Calculated properties

HSE run on wurtzite ZnTe (space group P63mc) finished: calculated bandgap = 2.3 eV; vs lab value: ZnTe (P63mc): band gap = 2.3 eV (nanostructure, micro-photoluminescence of single nanowires at room temperature)
r²SCAN+rVV10 run on Cu2MgGeTe4 (space group I-42m) finished: mass per unit volume = 5.44 g/cm^3, E_hull (compound itself excluded from the hull) = 31 meV atom⁻¹, cohesive energy E_c = 3.33 eV atom⁻¹
r²SCAN run on Na3VO4 (space group Pmn21) finished: calculated bandgap = 4.5 eV
r²SCAN run on Ba5V3O13 (space group P63/m) finished: V/N = 18 Å3/atom